crystal; space group; case; theory; remark; result; measured
Tl2NaRhF6; Fm-3m, cubic; -; PBEsol; -; theoretical band gap 1.7 eV; -
Hg2Zn3S2Te3; Imm2, orthorhombic; -; r2SCAN+D3(BJ)-ATM; -; volume 27 Å³ per atom; -
V3Cr2W7; Immm, orthorhombic; +2.4% (100) biaxial strain; r2SCAN; -; "lattice constant a 4.243 Å; lattice constant b 6.285 Å; lattice constant c 13.31 Å; density 14.44 g/cm³; mean distance to the nearest neighbour 2.632 Å; shortest distance from Cr to its first shell of neighbours 2.628 Å"; -
SrCaBi2O6; R3, rhombohedral; -; PBEsol; -; bulk modulus 90 GPa; -
Ga2B2P3Sb; R3m, rhombohedral; constrained to the Al2B2P3Sb lattice; HSE06; -; theoretical band gap 1.2 eV; -
RuGe2Al6; P-62m; -; PET-OMat-S (machine-learned potential); -; "shear modulus (Hill average) 21.08 GPa; Young's modulus (Hill average) 58.24 GPa; elastic constant C11 125.3 GPa; elastic constant C12 88.90 GPa; elastic constant C13 52.80 GPa; elastic constant C33 109.8 GPa"; -
N2O; Pnma; at 1 GPa; r2SCAN+D3(BJ); -; lowest optical phonon at the zone centre (negative if imaginary) 32.55 cm⁻¹; -
PbSnSe2; P4/mmm, tetragonal; -; SCAN0; -; volume 28 Å³ per atom; -
Cs2LiInCl6; P-3m1; -; r2SCAN; -; lowest optical phonon at the zone centre (negative if imaginary) 36.12 cm⁻¹; -
Ba3Lu4O9; R32; -; SevenNet-0 (machine-learned potential); -; volume 16 Å³ per atom; Ba3Lu4O9 (R3): volume = 16.24 Å³/atom (diffraction)
GaAl2P3; I-4m2, tetragonal; [001] axis strained uniaxially by -1.2%; MACE-MPA-0+D3(BJ) (machine-learned potential); -; "energy relative to the unstrained cell 0.648 meV/atom; uniaxial stress, positive in tension -0.839 GPa"; -
BaSnO3; R-3, rhombohedral; -; HSE06; -; volume 16 Å³ per atom; BaSnO3 (Pm-3m): volume = 13.87 Å³/atom (diffraction)
Zr3In; P63/mmc, hexagonal; -; LDA; -; energy of formation -0.3 eV per atom; -
Rb2AsCl5; I4mm; -; TASK; doubtful; mean electron mass 1.18 electron masses; -
LaAl2C2; P-3m1, trigonal; -; PBEsol; without LO-TO splitting; top optical phonon 581 cm⁻¹; -
MgZn3Te4; Pm; -; MACE-MPA-0 (machine-learned potential); -; volume 31 Å³ per atom; -